{"compound": "CrB-type YGe", "space_group": "Cmcm", "method": "LDA", "mean density of states in a window of roughly ±0.2 eV centred on E_F [states/eV per atom]": 0.486, "average electron speed at the Fermi level [10⁵ m/s]": 4.748}
{"compound": "tetragonal In1 Ti3", "space_group": "I4/mmm", "method": "LDA", "remark": "doubtful: it includes the strain energy of another functional's geometry", "ΔE relative to Pm-3m [meV/atom]": 1.41}
{"compound": "rhombohedral Sc2 Se1 Te1", "space_group": "R3m", "method": "PET-OMat-S (machine-learned potential)", "volume per atom [A^3/atom]": 22.9}
{"compound": "GaAlSb2", "space_group": "R3m", "system": "at 2 GPa", "method": "GLLB-SC", "calculated direct gap E_g,dir [eV]": 0.846}
{"compound": "monoclinic N1 Ta1 V2", "space_group": "C2/m", "method": "PBEsol", "mean density of states in a window of roughly ±0.2 eV centred on E_F [states/eV per atom]": 0.584, "average electron speed at the Fermi level [10⁵ m/s]": 3.261, "G_Hill [GPa]": 117.2, "VRH Young's modulus [GPa]": 304.4, "ν_VRH": 0.299, "longitudinal wave speed c_L in a polycrystal [km s⁻¹]": 6.339}
{"compound": "monoclinic Hg4 Se3 Te1", "space_group": "Cm", "system": "in the unit cell of Cd4Se3Te", "method": "HSE06", "calculated band gap E_g [eV]": 0.00}
{"compound": "WO3", "space_group": "Pbcn", "system": "+1% uniaxial strain along [100]", "method": "PBEsol", "volume per atom [A^3/atom]": 13.7, "experiment": "unstrained WO3 (P21/c): volume = 13.22 Å³/atom (diffraction)"}
{"compound": "cubic Al1 Co2 Cu1", "space_group": "Fm-3m", "method": "r2SCAN", "mean density of states in a window of roughly ±0.2 eV centred on E_F [states/eV per atom]": 1.020, "average electron speed at the Fermi level [10⁵ m/s]": 2.930, "spin polarization near E_F [%]": -59.93, "largest local spin magnetic moment μ_spin [Bohr magnetons]": 1.232}